Crystal & Space group & Functional & Bulk modulus B [GPa] & experiment \\
\hline
TiMnBiO5 & Pbam, no. 55 & r2SCAN+U & 128 & - \\
AlCdSiAs3 & P31, no. 144 & r²SCAN & 69 & - \\
ZnSi2PN5 & Cm & r²SCAN & 178 & - \\
MgSi10C10 & P3m1, no. 156 & GGA-PBEsol & 203 & - \\
ZnBaBr4 & Pnna, no. 52 & r²SCAN & 21 & - \\
BaCu6O4 & Pbcn & r2SCAN+U & 60 & - \\
Gd2O3 & C2/m, no. 12 & r²SCAN & 141 & Gd2O3 (Ia-3): bulk modulus 134 GPa (powder, equation of state) \\
In2Ni2O7 & Fd-3m, no. 227 & r2SCAN+U & 228 & - \\
TeO2 & P42/mnm & r²SCAN & 161 & TeO2 (paratellurite, P41212): bulk modulus 45 GPa (298 K, adiabatic) \\
RuSiSe & Pmn21 & r²SCAN & 151 & - \\
MoMgO4 & P-1, no. 2 & r2SCAN+U & 71 & - \\
uzonite (As4S5) & - & r2SCAN+rVV10 & 14 & - \\